- B1 zinc oxide: DFT-PBEsol calculated smallest direct gap 2.216 eV [lab value: ZnO (wurtzite, P63mc): band gap = 3.4 eV (300 K)]
- WS2 (P63/mmc), -3% biaxial strain in the (0001) plane: GFN1-xTB (tight binding) volume 16.2 Å3/atom [lab value: unstrained WS2 (P63/mmc): volume = 17.68 Å³/atom (diffraction)]
- Na₂In₂GeS₆ (Cc), +1.6% uniaxial strain along [001], other dimensions held: PET-MAD-S 1.6 (machine-learned potential) E(ε) − E(0) 0.956 meV/atom, uniaxial stress σ (positive in tension) 0.749 GPa
- Eu₂GaAl₃ (R-3m), -1.5% biaxial strain in the (0001) plane: DFT-PBEsol maximum spin magnetic moment on a single atom 6.523 Bohr magnetons, E(ε) − E(0) 4.494 meV/atom, average of the two in-plane principal stresses (tension taken as positive) -2.242 GPa
- CoPdNi2Ge4 (Pm): optB86b-vdW (remark: doubtful: it includes the strain energy of another functional's geometry) formation energy per atom -0.32 eV atom⁻¹
- YSc₃O₆ (R3), +4.5% biaxial strain in the (11-20) plane: PET-OMat-S (machine-learned potential) volume 13.2 Å3/atom
- MoSeTe (P-6m2): DFT-r2SCAN electron band mass 0.65 m_e
- lithium hexafluorophosphate (R-3), +2% biaxial strain in the (0001) plane: DFT-PBE electron band mass 0.84 m_e
- rock-salt silver fluoride (Fm-3m), +1.2% uniaxial strain along [001]: revPBE (remark: doubtful) density of states within about 0.2 eV of the Fermi energy 0.161 states/eV per atom
- Cu2InGaO4 (P-3m1), -2.4% biaxial strain in the (0001) plane: MACE-MPA-0+D3(BJ) (machine-learned potential) lowest optical-branch frequency at the BZ center (negative for an imaginary mode) 36.40 1/cm
- ZrVP (Pnma): DFT-r2SCAN unit cell dimension a 6.608 Å, b lattice parameter 3.516 Å, cell length c 7.896 Å, mass density 6.269 g/cc, avg. NN distance r_NN 2.518 Å, shortest V–neighbor distance in the first coordination shell 2.442 Å [lab value: a = 6.602, b = 3.538, c = 7.908 Å (diffraction, on the paper's own axes)]
- ScAlN₂ (P3m1): DFT-PBE calculated band gap E_g 3.13 eV
- ZnRuP2 (R3m): vdW-DF formation energy per atom -0.12 eV atom⁻¹
- wurtzite SiGe (P6₃mc): DFT (LDA) calculated band gap E_g 0.35 eV [lab value: Si0.5Ge0.5 (alloy, amorphous): optical gap = 1.43 eV (film, hydrogenated a-Si,Ge:H, about 50 at.% Ge, magnetron sputtered, Tauc plot)]
- cubic perovskite barium titanate, +0.75% shear strain between [110] and [001]: rigid-ion Morse (force field) E(ε) − E(0) 0.294 meV/atom, shear stress component 0.979 GPa
- hexagonal zinc sulfide, started as wurtzite: DFT-PBE ΔE relative to Cm 2.14 meV/atom
- cadmium iodide, 2D form: PBE+D3(BJ) electron affinity 3.85 eV
- LiNi₆Ag₂F₁₈ (P321): PBE+U volume 11.8 Å3/atom
- otavite (cadmium carbonate) (R-3c), -3.6% biaxial strain in the (10-10) plane: PET-OMat-S (machine-learned potential) E(ε) − E(0) 12.33 meV/atom, average of the two in-plane principal stresses (tension taken as positive) -4.596 GPa
- Cr₂PI (Pmn2₁), -1% uniaxial strain along [001]: SevenNet-l3i5 (machine-learned potential) volume 18.8 Å3/atom
- YScIn₂N₄ (Pm): LAK calculated band gap E_g 1.88 eV
- Se₃Cl₂ (P2₁/c), +2.4% uniaxial strain along [100]: SCAN (remark: doubtful) directional harmonic mean hole mass ⟨1/m_h*⟩⁻¹ 1.212 m_e
- GeSSe, 2D form, -2.4% uniaxial strain in its plane, at right angles to a shortest lattice vector: DFT (LDA) (remark: without LO-TO splitting) top zone-centre optical mode 369 1/cm
- InAlN2 (Cm), -1.2% biaxial strain in the (100) plane: HSE06@PBE calculated band gap E_g 2.38 eV [lab value: Al0.5In0.5N (alloy, wurtzite, P63mc): optical gap = 2.56 eV (film, sputtered on sapphire, degenerate n-type 10^20-10^21 cm-3, Burstein-Moss shifted)]
- wurtzite CdS (P63mc): DFT-r2SCAN (remark: without LO-TO splitting) top zone-centre optical mode 297 1/cm [lab value: CdS (F-43m): highest zone-centre phonon = 246 cm⁻¹ (film, 4.1 nm, 100 K, in situ resonant Raman)]
- Y6ScAlN8 (P2/m): DFT-PBEsol mass density 5.642 g/cc, avg. NN distance r_NN 2.339 Å, unit cell dimension a 5.816 Å, b lattice parameter 3.340 Å, cell length c 11.03 Å, cell angle beta (conventional cell) 99.77 degrees
- Ag5PdSn2 (Pmm2): PET-OMat-S (machine-learned potential) volume 18.9 Å3/atom
- Zn₂GaAl₃O₈ (Cm), +3% uniaxial strain along [010], other dimensions held: DFT-PBEsol E(ε) − E(0) 7.436 meV/atom, uniaxial stress σ (positive in tension) 8.089 GPa
- GaAlTe₃ (C2/m): PET-MAD-S 1.6 (machine-learned potential) (remark: without LO-TO splitting) top zone-centre optical mode 279 1/cm
- Mg₂ZrGeO₆ (R3): vdW-DF-cx (remark: doubtful) directional harmonic mean hole mass ⟨1/m_h*⟩⁻¹ 1.737 m_e
- Li₂Cd₂NP (R3m): PBE+D3(BJ) density of states within about 0.2 eV of the Fermi energy 0.053 states/eV per atom
- LuPdIn (P-62m), +2% biaxial strain in the (0001) plane, other dimensions held: DFT-PBEsol (remark: doubtful) E(ε) − E(0) 11.84 meV/atom